Calculated properties

We ran DFT (PBEsol) on lead ferrotantalate in Pmm2 (remark: not the ground state) and found that its DOS within ~0.2 eV of EF is 0.241 states/eV per atom, its spin polarization near EF is -56.43 % and its largest atomic spin magnetic moment is 3.563 μ_B. As measured, Pb2FeTaO6 (alloy, R3m) has an ordered moment of 3.08 μB (for Fe, 10 K, neutron powder diffraction).
When ScGdTe2 in R-3m is calculated with DFT (PBE) (remark: doubtful), the DOS within ~0.2 eV of EF is 1.010 states/eV per atom and the spin polarization near EF is -44.23 %.
When ZrAl3-type Pd3Tl in I4/mmm is calculated with DFT-LDA (remark: doubtful), the DOS within ~0.2 eV of EF is 0.355 states/eV per atom.
We ran MS2 on SnCdS2 in P4/mmm and found that its DOS within ~0.2 eV of EF is 0.172 states/eV per atom.
We ran LDA (VWN) on NiPdCoFe in Pmmm and found that its DOS within ~0.2 eV of EF is 0.784 states/eV per atom, its spin polarization near EF is -58.18 % and its largest atomic spin magnetic moment is 2.808 μ_B.
When tantalum diarsenide in I4/mmm is calculated with r2SCAN meta-GGA, the DOS within ~0.2 eV of EF is 0.435 states/eV per atom and the average vF is 9.156 10⁵ m/s.
We ran PBEsol+D3(BJ) on GaZn5 in P-6m2 (uniaxially strained by -4.5% along [1-100], zero transverse strain) (remark: doubtful: the k-mesh, or the interpolation on it, may be too coarse) and found that its DOS within ~0.2 eV of EF is 0.260 states/eV per atom.
We ran BLYP on La2Bi in I4/mmm and found that its DOS within ~0.2 eV of EF is 1.375 states/eV per atom.
When MoZrSiGe in Pmmm (at 12 gigapascals) is calculated with DFT-LDA, the DOS within ~0.2 eV of EF is 0.536 states/eV per atom and the average vF is 5.610 10⁵ m/s.
When SnYPBr in R3m is calculated with r2SCAN+rVV10, the DOS within ~0.2 eV of EF is 0.712 states/eV per atom and the average vF is 2.900 10⁵ m/s.
We ran r2SCAN meta-GGA on TiMoSe4 in P-6m2 (+1.5% uniaxial strain along [0001], other dimensions held) and found that its DOS within ~0.2 eV of EF is 0.147 states/eV per atom.
When TaWSe4 in P-6m2 (+4.5% biaxial strain in the (0001) plane) is calculated with r2SCAN+rVV10, the DOS within ~0.2 eV of EF is 0.436 states/eV per atom.
We ran LDA (VWN) on NiPdPtFe in Pmmm and found that its DOS within ~0.2 eV of EF is 0.960 states/eV per atom, its average vF is 3.033 10⁵ m/s, its spin polarization near EF is -54.07 % and its largest atomic spin magnetic moment is 3.079 μ_B.
When NbSnPb2O6 in P4/mmm (at 5 gigapascals) is calculated with AM05, the DOS within ~0.2 eV of EF is 0.337 states/eV per atom.
We ran DFT (PBEsol) on RbAl3C5 in Amm2 and found that its DOS within ~0.2 eV of EF is 0.249 states/eV per atom.
We ran DFT-LDA on Cu3Ni in R-3m and found that its DOS within ~0.2 eV of EF is 0.514 states/eV per atom.